DFT results

HSE06 predicts that ordered CdS0.2Te0.8 [R3m] has an average volume per atom of 33 Å^3/atom.
r2SCAN predicts that Rh3Ti [Pm-3m] ([111] axis strained uniaxially by +3%) has a calculated band gap of 0.0 eV. In experiments on unstrained Rh3Ti (Pm-3m), the band gap is 0 eV (a metal, no gap).
r2SCAN predicts that Mg4ZnS5 [I-4m2] has a CBM effective mass of 0.27 m₀.
MACE-MPA-0 (machine-learned potential) gives ZnSiO3 [Pm-3m] an E_f of -1.9 eV/atom. Experimentally, ZnSiO3 (phase not stated) has a formation enthalpy of -1262 kJ/mol, or -2.616 eV/atom.
PET-OMAD-S (machine-learned potential) gives Ni2NbSi2 [I4/mmm] an average volume per atom of 13 Å^3/atom.
r2SCAN gives Al3Ir2Lu [P6/mmm] a density ρ of 10.64 g/cm^3, a mean nearest-neighbour (NN) spacing of 2.636 Å, a cell parameter a of 5.328 Å, a lattice parameter c of 4.064 Å and an average Lu-site bond length (18 nearest neighbors) of 3.259 Å.
PET-OMAD-S (machine-learned potential) gives CdPbAs2 [P-4m2] an E_f of 0.1 eV/atom.
r2SCAN predicts that SnAg2BeTe4 [I-42m] has an E_f of -0.2 eV/atom.
LDA predicts that CoB [I4_1/amd] has an average volume per atom of 7 Å^3/atom. In the lab, CoB (Pnma) shows a volume of 7.86 Å³/atom (diffraction).
HSE06 predicts that LaSnSiSb [Pmmm] (remark: doubtful: the cell and its end members may not have kept one structure) has a ΔE_mix vs. P4/mmm LaSn2Sb and P4/mmm LaSi2Sb of 28.80 meV/atom.
SevenNet-0 (machine-learned potential) predicts that CrZr2N [R-3m] (remark: without LO-TO splitting) has a highest phonon wavenumber at q = 0 (without LO–TO splitting) of 493 1/cm.
LDA predicts that ZnSe (pressurized to 0.5 GPa) (remark: doubtful) has a mean electronic dielectric constant ε∞ of 7.552 and a directionally averaged long-wavelength refractive index of 2.748. Experiment gives ZnSe (cubic, F-43m) at ambient pressure an electronic permittivity of 5.9. Experiment gives ZnSe (zincblende, F-43m) at ambient pressure a refractive index of 2.66 (wavelength within 546-633 nm).
AM05 gives VTiSi [P4/nmm] ([100] axis strained uniaxially by +2%) a density of states within about 0.2 eV of the Fermi energy of 0.518 states/eV per atom, an energy relative to the unstrained structure of -0.583 meV/atom and a uniaxial stress (tension positive) of -0.806 GPa.
r2SCAN predicts that α-rhombohedral B ([11-20] axis strained uniaxially by +1.5%) (remark: without LO-TO splitting) has a highest phonon wavenumber at q = 0 (without LO–TO splitting) of 1184 1/cm.
HSE06 predicts that SnZnNa2Cl6 [R3] has an average volume per atom of 26 Å^3/atom.
r2SCAN gives WCr3Sb8 [P422] ((110) plane strained biaxially by -1.2%) an average volume per atom of 21 Å^3/atom.
PBEsol gives Ca2ZnIn3 [Cm] a bulk modulus B of 47 GPa.
TPSSh gives chalcopyrite InAgS2 [I-42d] a calculated minimum direct energy gap of 1.211 eV. When it is measured, the band gap is 1.87 eV (chalcopyrite, 300 K).
MACE-MPA-0 (machine-learned potential) gives LiPr2Se3H [Immm] a polycrystalline shear modulus in the Voigt-Reuss-Hill approximation of 32.53 GPa, an E_VRH of 83.29 GPa, an isotropic Poisson ratio (VRH) of 0.280, a longitudinal sound velocity vl (polycrystalline) of 4.297 km/s, a transverse elastic wave velocity in the polycrystal of 2.374 km/s and a ΘD (elastic) of 282.6 K.
B3LYP gives GaAl2As3 [Cmc21] a calculated minimum direct energy gap of 2.453 eV.
AM05 gives Au5Pd [Cmmm] a calculated band gap of 0.0 eV.
r2SCAN+D3(BJ) predicts that Pt2ZrTiS4Se4 [C2/m] has an average volume per atom of 21 Å^3/atom.
HSE06 gives güggenite (Cu2MgO3) an average volume per atom of 10 Å^3/atom. In experiments on it, the volume is 9.94 Å³/atom (diffraction).
LDA predicts that AgY2Li [P4/mmm] has a lowest q = 0 optical phonon frequency ν_opt (minus sign if imaginary) of 88.81 1/cm.
Stillinger-Weber (force field) predicts that ZnHg6S2Se5 [R3m] has an average volume per atom of 26 Å^3/atom.
GFN1-xTB (tight binding) gives GaIn5P6 [P3m1] a polycrystalline shear modulus in the Voigt-Reuss-Hill approximation of 26.14 GPa, an E_VRH of 69.63 GPa, an elastic stiffness c11 of 103.1 GPa, an elastic stiffness c12 of 53.38 GPa, an elastic stiffness c13 of 43.76 GPa and an elastic stiffness c33 of 134.5 GPa.
PET-MAD-S 1.6+D3(BJ) (machine-learned potential) predicts that TiLi2N2 [P-3m1] has an average volume per atom of 9 Å^3/atom.
PET-OMat-S (machine-learned potential) predicts that Ge7C9 [P3m1] has an elastic stiffness c44 of 93.54 GPa, an isotropic Poisson ratio (VRH) of 0.191, a longitudinal sound velocity vl (polycrystalline) of 7.729 km/s, a transverse elastic wave velocity in the polycrystal of 4.779 km/s and a ΘD (elastic) of 692.7 K.
PBEsol predicts that ordered Cd0.25Hg0.25Zn0.5Te [P3m1] (remark: without LO-TO splitting) has a highest phonon wavenumber at q = 0 (without LO–TO splitting) of 184 1/cm.
r2SCAN predicts that AlCuMg4 [I422] has an average volume per atom of 19 Å^3/atom.
LDA gives rocksalt PbSe an average volume per atom of 27 Å^3/atom. In the lab, PbSe (Fm-3m) shows a volume of 28.45 Å³/atom (120 K, diffraction).
PBEsol predicts that Pb4SrSe4S [Immm] has an E_f of -0.9 eV/atom.